DFT results

According to HISS+SOC, GaGeIn₂Zn₂ [P1, #1] (-0.8% biaxial strain in the (001) plane) has a theoretical energy gap of 0.0 eV. At the PBEsol+SOC level, tetrataenite (FeNi) (-2.4% uniaxial strain along [001]) shows a theoretical energy gap of 0.0 eV. At the optB86b-vdW level, AlGeMn₂ [P4/mmm, #123] shows a theoretical energy gap of 0.0 eV. At the GGA-PBEsol level, AuBiSn₂ [P2₁/m, #11] shows a theoretical energy gap of 0.0 eV. According to BEEF-vdW, C₁₆H₂₂Br₆F₂N₂Pb [P-1, #2] has a theoretical energy gap of 0.9 eV. According to LDA, ordered In₀.₅Ga₀.₅P₀.₂₅Sb₀.₇₅ [P3m1, #156] (at 4 GPa) has a theoretical energy gap of 0.0 eV. At the HSE level, CN₄Si₂ [Aea2, #41] (-1% uniaxial strain along [010]) shows a theoretical energy gap of 5.8 eV. According to DD-r2SCANH, ordered Hg₀.₅Zn₀.₅O [R-3m, #166] (-0.8% biaxial strain in the (10-10) plane) (remark: doubtful: a label or description may not fit the structure that was computed) has a theoretical energy gap of 2.8 eV. According to TM, Fe₂Ir₃ [C2/m, #12] (spins up-up-down) has a theoretical energy gap of 0.0 eV. At the HSE level, Cu₃La₂O₆Y [C2/m, #12] (-1.5% biaxial strain in the (001) plane) shows a theoretical energy gap of 3.9 eV. According to r²SCAN, Ca₃Ga₃O₁₄SbSi₂ [P321, #150] (+3% biaxial strain in the (0001) plane, other dimensions held) has a theoretical energy gap of 3.9 eV. According to r2SCAN+rVV10, C₄H₁₆Cl₆N₂Pt [Immm, #71] has a theoretical energy gap of 2.4 eV. At the GGA-PBEsol level, ordered Y₂Co₂In₀.₅Ga₀.₅ [C2, #5] (spins ferromagnetic) shows a theoretical energy gap of 0.0 eV. At the r²SCAN level, SnSi3O8 [Immm] (-2.25% uniaxial strain along [100], other dimensions held) shows a theoretical energy gap of 5.0 eV. At the HSE level, Cs4RbCuSb2 [R-3m] shows a theoretical energy gap of 1.2 eV. According to HSE, In₄IrSc₅ [P4/mmm, #123] has a theoretical energy gap of 0.0 eV. According to r²SCAN, Co₂CrZn₃ [Cmmm, #65] has a theoretical energy gap of 0.0 eV. According to HSE06+D3(BJ), GaP5 [C2/c] (at 6 GPa) has a theoretical energy gap of 0.0 eV. At the evGW0@PBEsol level, BGaO₄Pb [Pnma, #62] shows a theoretical energy gap of 4.7 eV. According to rVV10, C₄GeN₄O₄ [P2₁/c, #14] has a theoretical energy gap of 4.5 eV. At the SCAN level, LaLuMgO₄ [Aem2, #39] (at 6 GPa) shows a theoretical energy gap of 4.4 eV. According to rev-vdW-DF2, ordered Cu₂Al₀.₅In₀.₅S₃ [Cm, #8] (+2% uniaxial strain along [001]) has a theoretical energy gap of 0.0 eV. According to LDA, SnIr3O8 [Immm] has a theoretical energy gap of 0.0 eV. Experimentally, unstrained GeMgO3 (Pbca) has an optical gap of 5.68 eV (polycrystal, 295 K, diffuse reflectance). According to RS-DDH, post-perovskite GeMgO₃ (+2% biaxial strain in the (100) plane) has a theoretical energy gap of 5.2 eV.